DFT results

According to r2SCAN, cubic Ru₃HgC [Pm3̄m, cubic] (under uniaxial strain of -3% in the [110] direction) (remark: doubtful) has a net magnetic moment of 0.43 μB per atom.

According to PBEsol, tetragonal ZrCrN₂ [P4/mmm, tetragonal] has a net magnetic moment of 0.71 μB per atom.

At the PBE level, L10 FePd [P4/mmm] (spins ferromagnetic) shows a net magnetic moment of 1.65 μB per atom. In experiments on Fe0.5Pd0.5 (alloy, Fm-3m), the saturation moment per atom is 1.604 μB.

At the PBE+U level, rhombohedral Cr₃Ag₄CdO₈ [R3̄m, rhombohedral] shows a net magnetic moment of 0.51 μB per atom.

According to PBE, cubic Co₃NiFe₄ [Im3̄m, cubic] (under uniaxial strain of -4.5% in the [001] direction) has a net magnetic moment of 2.10 μB per atom.

According to PBEsol, MgCoO2 [Pmc21] has a net magnetic moment of 0.00 μB per atom.

According to vdW-DF-cx, orthorhombic RuFe₄ [Fmmm, orthorhombic] (shear strain of +5.4% between the [001] and [100] directions) has a net magnetic moment of 1.97 μB per atom.

At the PBEsol level, tetragonal LuVHg [I4mm, tetragonal] (remark: not the ground state) shows a net magnetic moment of 1.12 μB per atom.

At the PBE level, tetragonal Mn₂Fe₃PdNi₄ [P4mm, tetragonal] (under uniaxial strain of +0.5% in the [110] direction) shows a net magnetic moment of 1.84 μB per atom.

At the r2SCAN level, orthorhombic MnFe₂CoB₂ [Cmm2, orthorhombic] shows a net magnetic moment of 1.45 μB per atom.

According to r2SCAN, half-Heusler ErPtBi has a net magnetic moment of 0.97 μB per atom.

At the PBEsol0 level, hexagonal RbNiI₃ [P6₃/mmc, hexagonal] shows a net magnetic moment of 0.40 μB per atom.